First-principles data

At the HSE06 hybrid DFT level, InGaAsSb (space group P-4m2) shows a lowest zone-center optical phonon frequency (negative if imaginary) of 45.89 cm^-1. At the r2SCAN meta-GGA level, α-Ga2O3 (remark: without LO-TO splitting) shows a maximum zone-center phonon frequency (no LO-TO splitting) of 700 cm^-1. Measurements on Ga2O3 (corundum, R-3c) find a highest zone-centre phonon of 686.7 cm⁻¹ (film, Raman scattering). At the DFT (PBEsol) level, TaNi2B2 (space group I4/mmm) (remark: without LO-TO splitting) shows a maximum zone-center phonon frequency (no LO-TO splitting) of 799 cm^-1. According to r²SCAN+D3(BJ), As4S3O (space group P1) (-1.5% biaxial strain in the (001) plane) has a largest S–ligand distance in the first coordination shell of 2.309 Å and a strain component in the direction normal to (001) of 1.068 %.